Calculations on NbRuCo₂ (P4/mmm) with DFT-PBEsol yield a DOS near EF (about ±0.2 eV) of 1.022 states/eV per atom, an average band velocity magnitude at EF of 3.354 10⁵ m/s, a VRH shear modulus G of 136.7 GPa, an isotropic Young's modulus in the Voigt–Reuss–Hill (VRH) scheme of 351.3 GPa, a C11 of 388.9 GPa and a C12 of 238.5 GPa.
Calculations on fluorite-type PtSn2 (Fm-3m) with DFT-PBEsol yield a DOS near EF (about ±0.2 eV) of 0.347 states/eV per atom, an average band velocity magnitude at EF of 8.803 10⁵ m/s, a direction-averaged Drude plasma frequency of 5.876 eV and a direction-averaged resistivity scaling figure of merit (ρ0λ) of 13.92 10⁻¹⁶ Ω m².
With DFT-PBEsol, we obtain for WVGe₂Si₂ (P4/mmm) a DOS near EF (about ±0.2 eV) of 0.321 states/eV per atom, a VRH shear modulus G of 154.2 GPa, an isotropic Young's modulus in the Voigt–Reuss–Hill (VRH) scheme of 362.7 GPa, a C11 of 321.6 GPa, a C12 of 141.4 GPa and a C13 of 87.50 GPa.
With DFT (r2SCAN), we obtain for ZrWN (P3m1) (same cell size and shape as TiWN) a DOS near EF (about ±0.2 eV) of 0.303 states/eV per atom, an average band velocity magnitude at EF of 6.807 10⁵ m/s, a direction-averaged Drude plasma frequency of 5.769 eV, a free-carrier plasma energy in the ab plane of 5.259 eV, a Drude plasma frequency for light polarized along c of 6.674 eV and a direction-averaged resistivity scaling figure of merit (ρ0λ) of 11.25 10⁻¹⁶ Ω m².
With DFT-PBEsol, we obtain for Hf₂ZrC₃ (P3̄m1) a DOS near EF (about ±0.2 eV) of 0.144 states/eV per atom, a direction-averaged Drude plasma frequency of 3.406 eV, a free-carrier plasma energy in the ab plane of 3.400 eV, a Drude plasma frequency for light polarized along c of 3.419 eV, a direction-averaged resistivity scaling figure of merit (ρ0λ) of 28.56 10⁻¹⁶ Ω m² and a ρλ perpendicular to the c-axis of 28.86 10⁻¹⁶ Ω m².
With MS2, we obtain for α-Sn (Fd-3m) (+2.25% biaxial strain in the (110) plane) a DOS near EF (about ±0.2 eV) of 0.066 states/eV per atom.
With DFT (r2SCAN), we obtain for L10 NiCu (remark: doubtful) a DOS near EF (about ±0.2 eV) of 1.009 states/eV per atom.
With DFT-PBEsol, we obtain for LaIrSi₃ (I4mm) (biaxially strained by -1% in the (001) plane) a DOS near EF (about ±0.2 eV) of 0.316 states/eV per atom, a direction-averaged Drude plasma frequency of 3.945 eV, a free-carrier plasma energy in the ab plane of 4.008 eV, a Drude plasma frequency for light polarized along c of 3.817 eV, a direction-averaged resistivity scaling figure of merit (ρ0λ) of 18.96 10⁻¹⁶ Ω m² and a ρλ perpendicular to the c-axis of 18.77 10⁻¹⁶ Ω m².
Calculations on CaF2-type NiSi₂ (pressurized to 6 GPa) with DFT (r2SCAN) yield a DOS near EF (about ±0.2 eV) of 0.261 states/eV per atom, an average band velocity magnitude at EF of 6.503 10⁵ m/s, a direction-averaged Drude plasma frequency of 5.331 eV and a direction-averaged resistivity scaling figure of merit (ρ0λ) of 13.88 10⁻¹⁶ Ω m². When NiSi2 (Fm-3m) at ambient pressure is measured, the plasma energy is 4.6 eV.
Calculations on alpha-Hf (sheared by +3% between the [0001] and [112̄0] axes) with DFT (r2SCAN) yield a DOS near EF (about ±0.2 eV) of 0.680 states/eV per atom, an average band velocity magnitude at EF of 4.467 10⁵ m/s, a direction-averaged Drude plasma frequency of 4.250 eV, a direction-averaged resistivity scaling figure of merit (ρ0λ) of 14.08 10⁻¹⁶ Ω m², a strain energy of 4.000 meV per atom and a τ of 1.862 GPa.
With DFT (r2SCAN), we obtain for fluorite-type LuH₂ (Fm3̄m) (biaxially strained by +2.25% in the (001) plane) a DOS near EF (about ±0.2 eV) of 0.185 states/eV per atom, an average band velocity magnitude at EF of 7.593 10⁵ m/s, a direction-averaged Drude plasma frequency of 5.196 eV, a free-carrier plasma energy in the ab plane of 5.228 eV, a Drude plasma frequency for light polarized along c of 5.131 eV and a direction-averaged resistivity scaling figure of merit (ρ0λ) of 14.16 10⁻¹⁶ Ω m².
With DFT (LDA), we obtain for NaZn2 (Fd-3m) a DOS near EF (about ±0.2 eV) of 0.300 states/eV per atom.